Crystal, Symmetry, System, Functional, Volume [Å³/atom], experiment
monoclinic HfWSe2Te2, #10, -, r2SCAN meta-GGA, 26.4, -
rhombohedral NaKNb2O6, #146, pressure: 2 GPa, DFT (PBEsol), 12.4, -
cubic V4P, #221, -, PET-MAD-S 1.6 (machine-learned potential), 15.7, -
rhombohedral Rb3Au3Sb2, #166, -2.25% uniaxial strain parallel to [0001], PET-OMAD-S (machine-learned potential), 31.8, unstrained Rb3Au3Sb2 (R-3m): volume 32.49 Å³/atom (diffraction)
AgIn, P-3m1, +1% biaxial strain in the (0001) plane, AM05, 20.9, -
AlB2N2P, P-6m2, -, DFT-LDA, 12.7, -
rhombohedral Cd5Zn3SSe7, #160, under biaxial strain of -2.4% in the (0001) plane, DFT (PBEsol), 24.8, -
Sn4S5Se3, Cm, -1.5% biaxial strain in the (001) plane, DFT (PBEsol), 23.8, -
CdIn2SnO6, P-3m1, -, MACE-MPA-0+D3(BJ) (machine-learned potential), 13.5, -
Mg3AsBi, Cmme, -, PET-OMat-S (machine-learned potential), 27.5, -
rhombohedral Pb2SeTe, #166, under biaxial strain of +0.5% in the (0001) plane, PET-OMat-S (machine-learned potential), 32.7, -
rhombohedral Bi2SSeTe, #160, under biaxial strain of +0.5% in the (0001) plane, PBE+D3(BJ), 28.9, -